Simulation summary

At the DFT-r2SCAN level, tetragonal WOs2Sn (space group P4/mmm) shows a density of states within about 0.4 eV of the Fermi energy of 0.657 states/eV per atom.
According to r2SCAN+D3(BJ), neutral antisite sulfur on the tin sublattice (SSn) (site 3 of 4) in trigonal SnSSe (space group P3m1) (36-atom simulation cell) has a computed largest energy gap near the Fermi level of 0.936 eV and a computed energy gap between occupied and unoccupied states of 0.936 eV. In the lab, SnSSe (alloy, P-3m1) shows a band gap of 1.59 eV (nanostructure, diffuse reflectance).
At the DFT-PBEsol level, Y4SeS2 (space group R-3m) shows a volume per atom of 23.2 Å^3/atom.
According to DFT-HSE06, Ti2Fe3Sb2 (space group R3m) has a computed minimum direct band gap of 1.784 eV.
At the MACE-MPA-0 (machine-learned potential) level, a sheet of Sn5GeS6 shows a ΔH_f of -0.38 eV atom⁻¹.
At the DFT-PBEsol level, orthorhombic Hf3NbCN2 (space group Imm2) shows a volume per atom of 13.0 Å^3/atom.
According to N12-SX, a substitutional chlorine impurity at the fluorine site (ClF) in rhombohedral CrNiF6 (space group R-3) (site fraction 1/24) has a computed energy gap between occupied and unoccupied states of 1.933 eV, a cell spin magnetic moment of 0.000 μB and a largest on-site spin moment of 1.785 μB.
At the HSE12s level, the (100) surface plane of orthorhombic Cs2RbI3 (space group Immm) (10.6-Å-thick slab) shows a computed E_gap of 4.34 eV.
According to DFT-r2SCAN, the neutral potassium self-interstitial (K_i) in orthorhombic ordered Rb0.8K0.2I (space group Immm) (30-atom simulation cell) has a greatest distance moved by any host atom of 0.507 angstrom.
At the r2SCAN+D3(BJ) level, a sheet of monoclinic GaAl2Te3 (space group C2/m) (number of layers: 1) shows a valence band maximum below the vacuum level of 5.17 eV.
At the DFT-HSE06 level, the (10-10) surface of C14 Laves phase ScTc2 (space group P63/mmc) (4.5 Å film) (remark: doubtful: it includes the strain energy of another functional's geometry) shows a surface energy σ of 2.43 J/m².
According to AM05, a neutral niobium vacancy (VNb) (site 6 of 8) in monoclinic ordered NbAs0.25P0.75 (space group Pm) (32-atom host supercell, chemical potentials taken from the elemental phases) (remark: doubtful: it includes the strain energy of another functional's geometry) has a formation enthalpy of 4.55 eV.
At the DFT-r2SCAN level, the (11-20) surface plane of rhombohedral ordered Cd0.75Zn0.25S0.25Te0.75 (space group R3m) (4.4-Å-thick slab) shows an electron affinity of 3.28 eV.
At the DFT-HSE06 level, the (001) surface of Pd2Ge3 (space group Pnma) (12.6 Å film) shows an electron work function of 4.56 eV.
According to r2SCAN+rVV10, a substitutional niobium impurity at the scandium site (NbSc) in cubic ScNi2In (space group Fm-3m) (x_Nb = 12.5%) has a density of states within about 0.4 eV of the Fermi energy of 0.655 states/eV per atom.
According to DFT-r2SCAN, a neutral V-on-Zr antisite in ZrVMn4 (space group F-43m) (24-atom cell, from the pure elements) (remark: doubtful) has a formation enthalpy of 0.64 eV.
At the DFT-HSE06 level, Ru3CoAgAl5 (space group Cm) shows a density of states within about 0.4 eV of the Fermi energy of 0.221 states/eV per atom, a spin polarisation near the Fermi level of -1.65 % and a largest on-site spin moment of 2.472 μB.
At the DFT-PBEsol level, tetragonal HfRh2Ga (space group I4/mmm) shows a density of states within about 0.4 eV of the Fermi energy of 0.286 states/eV per atom.
According to DFT-HSE06, rhombohedral ordered Sn0.5Si1.5S3 (space group R3) has a computed E_gap of 1.41 eV.
According to DFT-r2SCAN, eta-Mn3N2 (space group I4/mmm) (remark: not the ground state) has an a-axis lattice constant of 2.930 angstrom and a lattice parameter c of 12.06 angstrom. Experiment gives it a = 2.974, c = 12.126 Å (tetragonal).
At the HSEsol level, the (11-20) surface plane of hexagonal TiIrGe (space group P-6m2) (8.5-Å-thick slab) shows an electron work function of 4.68 eV.
At the AM05 level, the (10-10) surface plane of trigonal BaLa2Se3 (space group P-3m1) (15.0-Å-thick slab) shows an electron work function of 2.25 eV.
At the r2SCAN+D3(BJ) level, a sheet of LaFI2 (space group P63/mmc) (4 layers) shows an electron affinity of 3.71 eV.
At the DFT-r2SCAN level, monoclinic NiNb2S6 (space group C2/m) shows a density of states within about 0.4 eV of the Fermi energy of 0.154 states/eV per atom.
According to DFT-r2SCAN, monoclinic Ag3PdAu2Sn8 (space group Pm) has an average distance between Pd and its 8 nearest neighbours of 2.814 angstrom and an average distance between Ag and its 8 nearest neighbours of 2.896 angstrom.
According to DFT-PBEsol, the (110) surface plane of tetragonal V5RhPt4 (space group P4/mmm) (7.6-Å-thick slab) has a density of states within about 0.2 eV of the Fermi energy of 1.367 states/eV per atom.
According to DFT-HSE06, a neutral arsenic vacancy (VAs) in trigonal Nb6FeAs2 (space group P31m) (27-atom host supercell, chemical potentials taken from the elemental phases) (remark: doubtful: it includes the strain energy of another functional's geometry) has a formation enthalpy of 3.77 eV.
At the SCAN+rVV10 level, a substitutional strontium impurity at the magnesium site (SrMg) (2-fold site) in monoclinic MgB7 (space group C2/m) (site fraction 1/8) (remark: doubtful: it includes the strain energy of another functional's geometry) shows a substitutional energy of -0.97 eV.
According to DFT-r2SCAN, RuCo4Ni2 (space group I4mm) has a density of states within about 0.4 eV of the Fermi energy of 1.004 states/eV per atom, a spin polarisation near the Fermi level of -49.52 % and a largest on-site spin moment of 1.989 μB.
According to DFT-HSE06, a substitutional aluminum impurity at the nickel site (AlNi) (site 2 of 2) in monoclinic TiWNi2Si2 (space group P2_1/m) (site fraction 1/8) has a density of states within about 0.4 eV of the Fermi energy of 0.381 states/eV per atom.
According to DFT-HSE06, a (100) film of CrP2 (about 7 Å thick, with W for the outermost Cr) has a computed E_gap of 0.00 eV.
At the DFT-HSE06 level, neutral antisite chromium on the manganese sublattice (CrMn) in cubic MnCr2Se4 (space group Fd-3m) (28-atom simulation cell) shows a computed largest energy gap near the Fermi level of 0.551 eV, a computed energy gap between occupied and unoccupied states of 0.000 eV, a cell spin magnetic moment of 43 μB and a largest on-site spin moment of 4.436 μB.